Relaxed structures from a DFT study of Na on Sr's site in SrBi2Ta2O9 (Cmc21)

They can include metastable forms and reference structures, such as a clean host or a free molecule. Learned potentials proposed many of the starting structures, and made any amorphous part.

A periodic cell (Bi16NaO72Sr7Ta16, charge -1), relaxed in r2SCAN:
112
Lattice="0 0 -11.1166 0 11.1055 -5.5583 12.5713 -2.7764 0" pbc="T T T"
O 10.419 8.391 -15.509
O 1.684 8.379 -15.413
O 6.293 8.432 -15.107
O 8.627 4.56 -14.112
O 0.001 6.687 -14.084
O 3.947 7.333 -14.109
Ta 10.477 4.18 -14.015
Ta 2.096 6.956 -14.012
Sr -0.001 9.734 -13.999
Bi 5.018 3.981 -13.516
Bi 7.54 6.766 -13.525
Bi 5.029 9.544 -13.515
O 10.449 2.68 -12.765
O 2.121 5.454 -12.767
O 10.457 8.241 -12.757
O 1.664 2.703 -12.614
O 10.878 5.496 -12.626
O 1.695 8.273 -12.627
O 6.293 2.68 -12.324
O 6.274 5.456 -12.33
O 6.297 8.231 -12.33
O 8.641 0.984 -11.339
O 3.93 3.758 -11.343
O 0.001 4.452 -11.313
O 8.625 6.551 -11.334
O 3.95 9.327 -11.332
O 0.003 9.964 -11.307
Na 12.569 -1.355 -11.15
Ta 10.501 1.355 -11.235
Ta 2.07 4.131 -11.233
Sr 0.002 6.949 -11.212
Ta 10.471 6.948 -11.238
Ta 2.103 9.725 -11.236
Bi 7.548 -1.202 -10.736
Bi 5.015 1.575 -10.73
Bi 7.543 4.349 -10.744
Bi 5.032 7.125 -10.736
O 2.166 0.066 -9.954
O 10.455 2.853 -9.975
O 2.121 5.63 -9.977
O 10.44 8.418 -9.981
O 10.887 0.056 -9.837
O 1.684 2.835 -9.837
O 10.877 5.608 -9.849
O 1.7 8.383 -9.85
O 6.28 5.654 -9.551
O 6.274 0.1 -9.544
O 6.296 2.879 -9.55
O 6.299 8.433 -9.545
O 3.938 1.798 -8.558
Ta 10.493 -1.37 -8.481
O 8.635 -0.988 -8.549
O 0.005 1.137 -8.487
Ta 2.077 1.405 -8.478
Ta 10.479 4.179 -8.461
O 8.628 4.557 -8.548
O 0.002 6.684 -8.542
Ta 2.096 6.955 -8.458
O 3.948 7.331 -8.546
Sr 0.002 4.171 -8.432
Sr 0.003 9.728 -8.431
Bi 7.547 1.207 -7.955
Bi 5.025 3.982 -7.96
Bi 7.556 6.762 -7.949
Bi 5.016 9.538 -7.947
O 2.127 -0.088 -7.201
O 10.454 2.686 -7.2
O 2.123 5.459 -7.203
O 10.417 8.203 -7.235
O 10.876 -0.056 -7.062
O 1.701 2.719 -7.06
O 10.897 5.485 -7.067
O 1.677 8.259 -7.068
O 6.278 -0.099 -6.765
O 6.292 2.675 -6.77
O 6.278 5.456 -6.769
O 6.297 8.231 -6.765
O 8.623 1.003 -5.77
O 3.951 3.779 -5.771
O 0.002 4.414 -5.751
O 8.645 6.536 -5.785
O 3.927 9.311 -5.79
O 0.002 9.996 -5.754
Sr 0 1.383 -5.659
Ta 10.475 1.372 -5.677
Ta 2.099 4.15 -5.676
Sr 0.001 6.93 -5.652
Ta 10.5 6.953 -5.683
Ta 2.071 9.733 -5.681
Bi 7.553 -1.205 -5.165
Bi 5.022 1.57 -5.169
Bi 7.546 4.353 -5.183
Bi 5.018 7.13 -5.183
O 2.13 0.089 -4.423
O 10.452 2.861 -4.418
O 2.122 5.641 -4.421
O 10.878 0.059 -4.286
O 1.697 2.836 -4.285
O 10.889 5.601 -4.296
O 6.279 0.105 -3.986
O 6.294 2.879 -3.988
O 6.276 5.659 -3.994
O 8.645 -0.983 -2.994
O -0.001 1.123 -3.035
O 3.929 1.787 -2.99
Ta 10.501 -1.373 -2.87
Ta 2.072 1.404 -2.869
Sr 0.001 4.17 -2.866
Bi 7.551 1.209 -2.395
O 2.153 -0.128 -1.678
O 10.906 -0.072 -1.499
O 6.279 -0.1 -1.209

A periodic cell (Bi16NaO72Sr7Ta16, charge +1), relaxed in r2SCAN with forces of up to 0.27 eV/Å left:
112
Lattice="0 0 -11.1166 0 11.1055 -5.5583 12.5713 -2.7764 0" pbc="T T T"
O 1.607 8.418 -15.466
O 10.268 8.259 -15.353
O 6.347 8.371 -15.106
O 8.663 4.566 -14.186
O 3.931 7.359 -14.163
Ta 10.494 4.143 -13.976
O 0.004 6.703 -14.045
Ta 2.092 6.964 -14.024
Sr 0.021 9.75 -13.912
Bi 5.049 9.52 -13.558
Bi 5.011 3.938 -13.513
Bi 7.541 6.727 -13.541
O 10.434 2.713 -12.709
O 2.148 5.504 -12.736
O 1.708 2.736 -12.623
O 10.852 5.53 -12.634
O 1.714 8.292 -12.641
O 10.435 8.315 -12.631
O 6.332 2.666 -12.337
O 6.258 5.446 -12.338
O 6.315 8.222 -12.332
O 8.667 0.977 -11.358
O 3.948 3.77 -11.33
O 0.015 4.459 -11.309
O 8.607 6.547 -11.3
O 3.975 9.325 -11.347
O 0.007 9.949 -11.28
Ta 10.529 1.341 -11.208
Ta 2.097 4.15 -11.23
Ta 10.446 6.947 -11.216
Sr 0.016 6.962 -11.21
Ta 2.132 9.723 -11.235
Na 0.086 1.637 -11.147
Bi 5.042 1.532 -10.758
Bi 7.526 4.319 -10.757
Bi 5.017 7.099 -10.797
Bi 7.565 -1.236 -10.746
O 1.881 0.017 -9.988
O 10.892 0 -9.855
O 10.495 2.806 -9.903
O 2.115 5.632 -9.926
O 10.872 5.569 -9.85
O 1.725 8.37 -9.853
O 1.685 2.844 -9.841
O 10.461 8.331 -9.842
O 6.288 0.076 -9.563
O 6.292 2.846 -9.554
O 6.229 5.618 -9.57
O 6.313 8.389 -9.582
O 3.909 1.668 -8.641
O 8.615 4.533 -8.559
Ta 10.477 -1.378 -8.457
O 8.622 -0.951 -8.539
Ta 2.046 1.391 -8.505
Ta 10.466 4.207 -8.456
O 0.005 6.745 -8.46
O 3.951 7.338 -8.536
Sr 0.014 9.722 -8.53
O 12.526 -1.626 -8.44
Sr 0.003 4.188 -8.435
Ta 2.115 6.965 -8.45
Bi 5.123 9.56 -8.077
Bi 7.549 1.186 -7.992
Bi 5.003 3.95 -7.976
Bi 7.484 6.742 -8.034
O 2.099 -0.076 -7.188
O 10.448 2.728 -7.152
O 2.117 5.509 -7.151
O 10.839 -0.024 -7.062
O 1.733 2.725 -7.095
O 10.635 8.244 -7.061
O 10.83 5.527 -7.013
O 1.686 8.358 -7.021
O 6.3 -0.128 -6.78
O 6.266 2.648 -6.773
O 6.236 5.427 -6.803
O 6.297 8.225 -6.807
O 11.917 7.928 -6.309
O 3.961 3.754 -5.757
O 0.003 4.362 -5.753
O 8.479 6.588 -5.761
O 8.614 1.008 -5.734
Sr 0.024 1.386 -5.694
Ta 10.458 1.406 -5.713
Ta 2.112 4.13 -5.673
Sr 0.025 6.862 -5.688
Ta 2.308 9.7 -5.672
O 4.092 9.44 -5.578
Ta 10.287 6.836 -5.547
Bi 7.546 -1.227 -5.253
Bi 5 1.531 -5.159
Bi 7.483 4.239 -5.218
Bi 5.088 7.055 -5.205
O 2.166 0.059 -4.39
O 10.5 2.844 -4.384
O 2.088 5.622 -4.398
O 10.868 0.048 -4.287
O 1.729 2.819 -4.286
O 11 5.599 -4.308
O 6.289 0.023 -3.981
O 6.294 2.825 -3.994
O 6.262 5.596 -4.01
O 0.04 1.138 -3.057
O 3.948 1.754 -2.992
Ta 10.559 -1.275 -2.937
O 8.694 -1.093 -2.862
Ta 2.077 1.388 -2.851
Sr 0.052 4.19 -2.879
Bi 7.599 1.177 -2.371
O 2.153 -0.113 -1.603
O 10.961 -0.033 -1.513
O 6.309 -0.118 -1.222

A periodic cell (Bi16NaO72Sr7Ta16, charge +1), relaxed in r2SCAN with forces of up to 0.42 eV/Å left:
112
Lattice="0 0 -11.1166 0 11.1055 -5.5583 12.5713 -2.7764 0" pbc="T T T"
O 10.439 8.365 -15.483
O 1.671 8.403 -15.4
O 6.276 8.432 -15.107
O 12.559 3.93 -14.104
O 8.619 4.491 -14.119
Ta 2.077 7.005 -14.079
O 3.942 7.29 -14.134
Ta 10.474 4.139 -14.002
Sr 12.485 6.869 -13.993
Bi 5.043 4.05 -13.6
Bi 7.547 6.78 -13.515
Bi 5.004 9.503 -13.519
O 2.068 5.423 -12.853
O 10.571 2.666 -12.702
O 10.456 8.227 -12.745
O 10.845 5.471 -12.616
O 1.706 8.229 -12.609
O 1.674 2.659 -12.547
O 6.317 2.704 -12.41
O 6.286 5.46 -12.336
O 6.295 8.227 -12.33
O 3.963 3.8 -11.479
Ta 2.121 4.25 -11.361
O 0.027 9.959 -11.359
Na 12.403 -1.421 -11.257
O 8.622 1.03 -11.308
O 8.619 6.541 -11.3
O 3.941 9.264 -11.279
Ta 10.458 1.32 -11.204
Sr 12.546 4.124 -11.2
Ta 10.462 6.923 -11.221
Ta 2.089 9.664 -11.164
O 0.111 4.312 -11.115
Bi 5.021 1.627 -10.979
Bi 7.45 -1.186 -10.777
Bi 7.524 4.352 -10.748
Bi 5.009 7.142 -10.726
O 2.223 5.701 -10.059
O 10.466 8.384 -9.951
O 2.193 0.068 -9.95
O 10.484 2.819 -9.946
O 10.908 5.586 -9.851
O 10.828 0.001 -9.811
O 1.672 8.379 -9.801
O 2.062 2.9 -9.704
O 6.161 0.13 -9.575
O 6.183 2.884 -9.596
O 6.281 5.649 -9.515
O 6.297 8.434 -9.549
O 3.374 2.427 -9.131
O 8.633 4.546 -8.555
Ta 10.347 -1.388 -8.463
O 8.533 -1.06 -8.507
O 0.022 1.107 -8.523
Ta 10.473 4.165 -8.456
O 0.028 6.641 -8.538
O 3.951 7.327 -8.523
Ta 1.876 1.228 -8.386
Sr 12.54 1.368 -8.416
Ta 2.09 6.912 -8.435
Sr 12.558 6.953 -8.398
Bi 7.432 1.261 -8.015
Bi 5.065 4.19 -8
Bi 7.6 6.816 -7.952
Bi 4.999 9.524 -7.989
O 2.131 5.358 -7.268
O 2.285 -0.162 -7.212
O 10.468 2.685 -7.178
O 10.405 8.209 -7.203
O 10.851 -0.101 -7.068
O 10.898 5.478 -7.07
O 1.71 2.595 -6.992
O 1.692 8.212 -7.034
O 6.17 2.672 -6.869
O 6.217 -0.09 -6.796
O 6.316 5.508 -6.765
O 6.318 8.276 -6.765
O 8.589 1.012 -5.791
O 12.56 1.584 -5.768
O 8.642 6.537 -5.789
O 3.925 9.295 -5.782
O 0.003 9.981 -5.751
Ta 10.436 1.349 -5.686
O 3.944 3.8 -5.715
Ta 2.09 4.125 -5.669
Sr 12.542 4.119 -5.659
Ta 10.503 6.937 -5.672
Ta 2.078 9.735 -5.708
Sr 12.512 -1.401 -5.571
Bi 7.51 -1.188 -5.217
Bi 4.973 1.615 -5.166
Bi 7.599 4.377 -5.172
Bi 5.025 7.13 -5.202
O 2.079 5.659 -4.471
O 2.108 0.091 -4.434
O 10.452 2.799 -4.381
O 10.837 0.032 -4.285
O 10.851 5.562 -4.296
O 1.686 2.844 -4.242
O 6.25 0.111 -4.006
O 6.318 2.868 -4.03
O 6.309 5.667 -4
O 12.561 -1.641 -2.986
O 8.614 -1.006 -2.983
O 3.92 1.806 -2.985
Ta 10.462 -1.381 -2.86
Sr 12.533 1.376 -2.888
Ta 2.06 1.414 -2.849
Bi 7.545 1.209 -2.495
O 2.167 -0.161 -1.697
O 10.884 -0.067 -1.484
O 6.249 -0.049 -1.248

A periodic cell (Bi36NaO162Sr17Ta36, charge -1), relaxed in r2SCAN:
252
Lattice="12.5713 8.3291 0 12.5713 -8.3291 0 0 0 -16.6749" pbc="T T T"
Bi 7.536 -1.209 -16.305
Bi 17.604 -1.209 -16.305
Bi 5.013 1.573 -16.293
Bi 20.126 1.573 -16.295
Bi 7.549 4.351 -16.307
Bi 17.591 4.351 -16.307
O 10.455 -2.704 -15.525
O 14.686 -2.703 -15.526
O 2.154 0.067 -15.505
O 22.99 0.065 -15.504
O 10.453 2.856 -15.525
O 14.688 2.856 -15.526
O 10.892 -5.491 -15.385
O 14.249 -5.491 -15.385
O 10.873 0.054 -15.401
O 14.268 0.055 -15.401
O 10.89 5.607 -15.407
O 14.252 5.608 -15.406
O 6.293 -2.678 -15.112
O 18.847 -2.678 -15.112
O 6.267 0.095 -15.105
O 18.874 0.095 -15.105
O 6.295 2.874 -15.108
O 18.846 2.874 -15.108
O 12.571 -1.633 -14.085
O 8.621 -1.002 -14.114
O 16.52 -1.002 -14.114
O 3.932 1.799 -14.117
O 21.209 1.797 -14.117
O 12.571 3.913 -14.084
O 8.627 4.559 -14.118
O 16.514 4.559 -14.117
O 12.572 -7.19 -14.039
Ta 10.494 -6.923 -14.033
Ta 14.645 -6.923 -14.033
Sr 12.57 -4.155 -13.986
Ta 10.469 -1.382 -14.022
Ta 14.672 -1.382 -14.022
Sr 12.571 1.395 -13.99
Ta 10.476 4.188 -14.021
Ta 14.665 4.188 -14.021
Sr 12.57 6.965 -13.999
Bi 7.546 -4.343 -13.529
Bi 17.594 -4.345 -13.528
Bi 5.027 -1.561 -13.525
Bi 20.114 -1.562 -13.526
Bi 7.538 1.213 -13.528
Bi 17.603 1.214 -13.527
O 10.452 -2.856 -12.743
O 14.689 -2.856 -12.744
O 2.12 -0.076 -12.741
O 23.022 -0.075 -12.74
O 10.454 2.7 -12.748
O 14.687 2.699 -12.749
O 10.873 -5.604 -12.616
O 14.269 -5.605 -12.615
O 10.872 -0.056 -12.626
O 14.27 -0.057 -12.625
O 10.879 5.501 -12.626
O 14.262 5.501 -12.625
O 6.299 -2.866 -12.331
O 18.842 -2.866 -12.331
O 6.269 -0.089 -12.329
O 18.872 -0.089 -12.329
O 6.296 2.685 -12.332
O 18.845 2.685 -12.332
O 8.621 -4.55 -11.33
O 16.521 -4.549 -11.329
O 12.571 -3.915 -11.303
O 3.947 -1.778 -11.334
O 21.195 -1.778 -11.334
O 8.621 1.004 -11.336
O 16.52 1.004 -11.336
O 12.571 1.632 -11.311
O 12.571 7.187 -11.305
Sr 12.57 -6.949 -11.219
Ta 10.471 -4.18 -11.236
Ta 14.67 -4.18 -11.236
Sr 12.571 -1.395 -11.213
Ta 10.47 1.378 -11.24
Ta 14.671 1.378 -11.24
Sr 12.571 4.157 -11.212
Ta 10.471 6.937 -11.241
Ta 14.67 6.937 -11.241
Bi 7.538 -1.208 -10.744
Bi 17.603 -1.209 -10.744
Bi 5.027 1.568 -10.746
Bi 20.113 1.569 -10.746
Bi 7.539 4.345 -10.747
Bi 17.602 4.345 -10.747
O 10.455 -2.696 -9.965
O 14.686 -2.695 -9.965
O 2.116 0.081 -9.965
O 23.025 0.08 -9.964
O 10.456 2.855 -9.967
O 14.685 2.856 -9.967
O 10.876 -5.497 -9.84
O 14.265 -5.497 -9.84
O 10.873 0.056 -9.845
O 14.268 0.056 -9.845
O 10.874 5.607 -9.846
O 14.268 5.607 -9.845
O 6.299 -2.681 -9.55
O 18.842 -2.681 -9.55
O 6.268 0.096 -9.55
O 18.873 0.095 -9.55
O 6.298 2.871 -9.55
O 18.843 2.871 -9.551
O 8.621 -1 -8.555
O 16.52 -1.001 -8.554
O 3.946 1.776 -8.555
O 21.195 1.777 -8.555
O 8.621 4.549 -8.555
O 16.52 4.549 -8.555
O 12.571 -7.187 -8.527
Ta 10.472 -6.927 -8.455
Ta 14.669 -6.927 -8.455
O 12.57 -1.63 -8.528
Ta 10.47 -1.375 -8.455
Ta 14.671 -1.374 -8.455
O 12.571 3.918 -8.53
Ta 10.472 4.182 -8.455
Ta 14.669 4.182 -8.455
Sr 12.571 -4.149 -8.433
Sr 12.571 1.399 -8.433
Sr 12.571 6.949 -8.433
Bi 7.541 -4.342 -7.961
Bi 17.599 -4.342 -7.961
Bi 5.025 -1.567 -7.961
Bi 20.116 -1.567 -7.961
Bi 7.533 1.213 -7.958
Bi 17.608 1.213 -7.957
O 10.455 -2.857 -7.188
O 14.686 -2.857 -7.189
O 2.116 -0.085 -7.194
O 23.025 -0.084 -7.193
O 10.456 2.695 -7.188
O 14.685 2.695 -7.188
O 10.875 -5.608 -7.062
O 14.266 -5.609 -7.061
O 10.874 -0.055 -7.063
O 14.267 -0.055 -7.063
O 10.875 5.497 -7.064
O 14.266 5.496 -7.064
O 6.298 -2.872 -6.77
O 18.843 -2.872 -6.77
O 6.265 -0.097 -6.769
O 18.876 -0.097 -6.769
O 6.292 2.682 -6.766
O 18.849 2.682 -6.766
O 8.624 -4.549 -5.774
O 16.517 -4.549 -5.774
O 12.571 -3.914 -5.753
O 3.946 -1.781 -5.779
O 21.196 -1.781 -5.778
O 8.62 1.004 -5.774
O 16.521 1.004 -5.774
Sr 12.571 -6.951 -5.651
Ta 10.475 -4.178 -5.67
Ta 14.666 -4.178 -5.67
Ta 2.099 -1.39 -5.668
Ta 10.469 1.378 -5.672
Ta 14.672 1.378 -5.671
O 12.57 1.632 -5.746
Sr 12.571 4.156 -5.653
Ta 10.471 6.939 -5.668
O 12.571 7.185 -5.75
Sr 12.57 -1.393 -5.65
Bi 7.531 -1.208 -5.178
Bi 17.61 -1.208 -5.178
Bi 5.008 1.571 -5.168
Bi 20.133 1.571 -5.168
Bi 7.537 4.341 -5.177
Bi 17.604 4.342 -5.177
O 10.453 -2.69 -4.412
O 14.688 -2.69 -4.412
O 2.127 0.09 -4.421
O 23.014 0.089 -4.42
O 10.452 2.857 -4.407
O 14.688 2.858 -4.408
O 10.879 -5.489 -4.28
O 14.262 -5.489 -4.28
O 10.872 0.054 -4.282
O 14.27 0.054 -4.282
O 10.876 5.61 -4.282
O 14.265 5.61 -4.281
O 6.294 -2.678 -3.989
O 18.848 -2.678 -3.989
O 6.262 0.101 -3.988
O 18.879 0.101 -3.987
O 6.289 2.872 -3.984
O 18.852 2.873 -3.985
O 12.57 -7.204 -3.035
O 12.57 -1.633 -2.967
O 8.62 -1.002 -2.992
O 16.521 -1.002 -2.991
O 3.92 1.796 -2.997
O 21.221 1.796 -2.998
O 12.57 3.907 -2.979
O 8.626 4.551 -2.989
O 16.516 4.551 -2.989
Ta 10.504 -6.927 -2.868
Ta 14.637 -6.927 -2.868
Sr 12.57 -4.156 -2.863
Ta 10.468 -1.383 -2.889
Ta 14.673 -1.383 -2.889
Sr 12.571 1.392 -2.875
Ta 10.477 4.184 -2.89
Ta 14.664 4.184 -2.89
Sr 12.571 6.957 -2.864
Bi 7.558 -4.343 -2.395
Bi 17.582 -4.343 -2.394
Bi 5.01 -1.568 -2.389
Bi 20.13 -1.568 -2.39
Bi 7.529 1.214 -2.404
Bi 17.612 1.214 -2.404
O 2.151 -0.123 -1.67
O 22.991 -0.121 -1.669
O 10.451 -2.87 -1.635
O 14.69 -2.871 -1.636
O 10.455 2.69 -1.631
O 14.685 2.689 -1.631
O 10.911 -5.627 -1.493
O 14.229 -5.627 -1.493
O 10.872 -0.059 -1.502
O 14.269 -0.06 -1.501
O 10.895 5.487 -1.502
O 14.246 5.486 -1.502
O 6.298 -2.869 -1.206
O 18.842 -2.869 -1.206
O 6.263 -0.095 -1.21
O 18.878 -0.095 -1.209
O 6.289 2.683 -1.211
O 18.852 2.683 -1.212
O 8.647 -4.574 -0.228
O 16.494 -4.574 -0.228
O 12.571 -3.878 -0.194
O 3.922 -1.796 -0.23
O 21.219 -1.794 -0.229
O 8.619 1.003 -0.215
O 16.521 1.003 -0.215
O 12.57 1.629 -0.189
O 12.571 7.215 -0.193
Ta 10.506 -4.208 -0.114
Ta 14.634 -4.208 -0.114
Ta 2.068 -1.368 -0.12
Sr 12.57 -1.388 -0.091
Ta 23.072 -1.37 -0.12
Ta 10.468 1.377 -0.119
Ta 14.673 1.377 -0.119
Sr 12.571 4.15 -0.092
Na 12.566 -6.913 -0.025

A periodic cell (Bi36NaO162Sr17Ta36, charge +1), relaxed in r2SCAN:
252
Lattice="12.5713 8.3291 0 12.5713 -8.3291 0 0 0 -16.6749" pbc="T T T"
Bi 5.039 1.622 -16.534
Bi 20.058 1.562 -16.359
Bi 7.494 -1.181 -16.304
Bi 17.576 -1.178 -16.315
Bi 7.535 4.367 -16.318
Bi 17.569 4.354 -16.327
O 14.793 -2.643 -15.606
O 10.488 -2.733 -15.52
O 22.978 0.047 -15.483
O 2.208 0.06 -15.488
O 10.446 2.836 -15.523
O 14.683 2.858 -15.541
O 10.847 -5.539 -15.376
O 10.87 0.036 -15.415
O 14.27 0.058 -15.401
O 10.858 5.585 -15.419
O 14.257 5.607 -15.404
O 14.631 -5.434 -15.28
O 6.194 2.891 -15.163
O 6.265 -2.675 -15.114
O 18.845 -2.662 -15.097
O 6.19 0.13 -15.135
O 18.861 0.103 -15.122
O 18.825 2.876 -15.132
O 15.938 -5.884 -14.708
O 12.599 -7.227 -14.115
O 12.588 -1.652 -14.112
O 8.607 -1.025 -14.149
O 16.53 -1.005 -14.103
O 12.56 3.925 -14.087
O 8.6 4.541 -14.126
O 16.51 4.545 -14.116
Sr 12.551 -4.151 -13.99
Ta 10.451 -1.387 -14.036
Ta 14.674 -1.391 -14.032
Ta 1.884 1.242 -13.953
Sr 12.565 1.384 -13.995
Ta 22.94 1.401 -14.029
O 21.124 1.731 -14.045
Ta 10.444 4.162 -14.027
Ta 14.658 4.174 -14.025
Sr 12.503 6.858 -14.008
Bi 17.641 -4.152 -13.561
Bi 7.469 1.239 -13.57
Bi 7.504 -4.324 -13.54
Bi 4.999 -1.598 -13.534
Bi 20.14 -1.502 -13.526
Bi 17.584 1.222 -13.527
O 10.458 -2.867 -12.757
O 14.681 -2.924 -12.813
O 10.45 2.688 -12.754
O 14.672 2.68 -12.764
O 2.277 -0.122 -12.743
O 23.052 -0.076 -12.745
O 14.256 -5.701 -12.579
O 10.882 -5.637 -12.635
O 10.861 -0.073 -12.639
O 14.28 -0.085 -12.623
O 10.851 5.486 -12.628
O 14.266 5.49 -12.617
O 6.232 -0.087 -12.356
O 6.197 2.674 -12.425
O 6.283 -2.872 -12.338
O 18.879 -2.817 -12.332
O 18.879 -0.069 -12.339
O 18.822 2.695 -12.333
O 8.616 -4.555 -11.363
O 8.597 1.011 -11.361
O 12.594 7.204 -11.36
O 16.511 -4.525 -11.319
O 12.558 -3.941 -11.33
O 3.937 -1.821 -11.287
O 21.202 -1.751 -11.337
O 16.515 1.004 -11.339
Ta 10.445 1.361 -11.252
O 12.562 1.607 -11.324
Ta 10.463 -4.184 -11.248
Ta 14.665 -4.191 -11.247
Sr 12.559 -1.405 -11.221
Ta 14.66 1.368 -11.244
Sr 12.552 4.122 -11.229
Ta 10.482 6.927 -11.238
Ta 14.662 6.882 -11.189
Sr 12.519 -6.944 -11.138
Bi 7.515 -1.194 -10.764
Bi 20.105 1.575 -10.763
Bi 17.593 -1.196 -10.74
Bi 5.012 1.598 -10.737
Bi 17.585 4.333 -10.743
Bi 7.57 4.362 -10.72
O 10.45 -2.714 -9.97
O 14.658 -2.687 -10.006
O 2.102 0.076 -9.977
O 23.044 0.069 -9.957
O 10.453 2.844 -9.977
O 14.668 2.86 -9.982
O 10.849 0.042 -9.859
O 10.902 5.606 -9.858
O 10.848 -5.502 -9.841
O 14.262 -5.492 -9.831
O 14.261 0.055 -9.846
O 14.223 5.597 -9.826
O 6.293 -2.686 -9.557
O 18.852 -2.668 -9.557
O 6.252 0.103 -9.559
O 18.869 0.101 -9.555
O 6.304 2.884 -9.575
O 18.838 2.866 -9.546
O 8.604 -1.017 -8.57
O 16.514 -1.016 -8.576
O 3.943 1.778 -8.561
O 16.503 4.547 -8.566
O 8.629 4.561 -8.609
O 12.565 -7.179 -8.521
Ta 14.666 -6.928 -8.454
O 12.557 -1.629 -8.533
Ta 10.453 -1.382 -8.466
Ta 14.663 -1.384 -8.47
O 21.179 1.762 -8.549
O 12.556 3.898 -8.52
Ta 10.482 4.169 -8.461
Ta 14.659 4.168 -8.451
Sr 12.561 -4.155 -8.433
Sr 12.55 1.375 -8.448
Ta 23.023 1.4 -8.445
Sr 12.554 6.957 -8.403
Bi 7.534 -4.335 -7.974
Bi 17.601 -4.33 -7.971
Bi 5.023 -1.563 -7.982
Bi 20.123 -1.545 -7.979
Bi 7.537 1.207 -7.973
Bi 17.609 1.223 -7.976
O 10.447 -2.854 -7.181
O 14.679 -2.882 -7.223
O 2.112 -0.098 -7.204
O 23.017 -0.082 -7.183
O 10.423 2.697 -7.188
O 14.688 2.673 -7.211
O 10.863 -5.608 -7.063
O 14.27 -5.622 -7.052
O 10.85 -0.056 -7.075
O 14.269 -0.071 -7.066
O 10.856 5.493 -7.07
O 14.261 5.478 -7.06
O 6.291 -2.87 -6.778
O 18.857 -2.868 -6.787
O 6.269 -0.105 -6.783
O 18.877 -0.089 -6.782
O 6.295 2.679 -6.795
O 18.84 2.685 -6.772
O 8.612 -4.547 -5.772
O 16.525 -4.545 -5.782
O 3.944 -1.785 -5.779
O 21.189 -1.775 -5.78
O 8.611 0.994 -5.776
O 16.511 0.997 -5.774
O 12.558 1.628 -5.767
O 12.563 7.182 -5.755
Ta 10.463 -4.183 -5.676
Ta 14.672 -4.178 -5.681
O 12.568 -3.921 -5.749
Ta 2.099 -1.391 -5.667
Sr 12.549 -1.399 -5.679
Ta 10.459 1.371 -5.677
Ta 14.669 1.392 -5.703
Ta 10.465 6.934 -5.666
Sr 12.573 -6.948 -5.647
Sr 12.555 4.158 -5.648
Bi 7.529 -1.228 -5.212
Bi 17.621 -1.208 -5.21
Bi 5.02 1.567 -5.196
Bi 20.127 1.578 -5.185
Bi 17.583 4.344 -5.202
Bi 7.567 4.351 -5.213
O 14.7 -2.66 -4.456
O 10.448 -2.718 -4.389
O 2.122 0.091 -4.422
O 23.012 0.078 -4.403
O 10.446 2.847 -4.404
O 14.681 2.864 -4.43
O 10.87 -5.501 -4.29
O 14.278 -5.472 -4.269
O 10.855 0.041 -4.285
O 14.243 0.079 -4.294
O 10.871 5.603 -4.287
O 14.258 5.612 -4.282
O 6.288 -2.692 -4.002
O 18.868 -2.677 -4.014
O 6.276 0.086 -4.013
O 18.873 0.104 -4.001
O 6.323 2.86 -4.032
O 18.841 2.876 -3.995
O 12.573 -7.189 -3.026
O 12.576 -1.629 -3.006
Ta 14.659 -1.317 -2.968
O 8.627 -1.045 -2.967
O 16.516 -0.984 -3.011
O 3.933 1.798 -2.998
O 21.212 1.804 -2.992
O 12.564 3.91 -2.982
O 8.623 4.562 -2.998
O 16.507 4.557 -2.998
Ta 10.489 -6.924 -2.879
Ta 14.647 -6.919 -2.864
Sr 12.557 -4.166 -2.902
Ta 10.482 -1.393 -2.891
Sr 12.548 1.404 -2.877
Ta 10.469 4.184 -2.892
Ta 14.656 4.18 -2.898
Sr 12.568 6.962 -2.869
Bi 17.626 -4.297 -2.498
Bi 7.569 1.187 -2.475
Bi 7.522 -4.315 -2.444
Bi 4.993 -1.574 -2.417
Bi 20.137 -1.559 -2.406
Bi 17.599 1.22 -2.441
O 14.667 -2.873 -1.721
O 2.149 -0.117 -1.663
O 10.587 -2.87 -1.589
O 22.998 -0.095 -1.643
O 10.452 2.694 -1.627
O 14.679 2.677 -1.649
O 10.923 -5.608 -1.499
O 14.241 -5.64 -1.462
O 10.876 -0.06 -1.511
O 14.263 -0.079 -1.508
O 10.89 5.499 -1.508
O 14.241 5.483 -1.502
O 6.252 -0.056 -1.251
O 6.334 2.702 -1.297
O 6.281 -2.859 -1.223
O 18.842 -2.851 -1.229
O 18.877 -0.064 -1.216
O 18.835 2.699 -1.235
O 16.537 -4.544 -0.372
Ta 14.697 -4.081 -0.255
O 3.92 -1.801 -0.252
Na 12.459 -6.963 -0.172
O 8.644 -4.54 -0.224
O 21.204 -1.791 -0.234
O 8.612 0.995 -0.229
O 16.512 0.988 -0.227
O 12.568 1.619 -0.195
O 12.572 7.219 -0.171
Ta 10.478 -4.234 -0.109
Sr 12.554 -1.409 -0.09
Ta 23.059 -1.377 -0.121
Ta 10.457 1.366 -0.126
Ta 14.66 1.371 -0.125
Sr 12.561 4.141 -0.095
Ta 14.639 6.949 -0.128
O 12.689 -4.002 -0.01
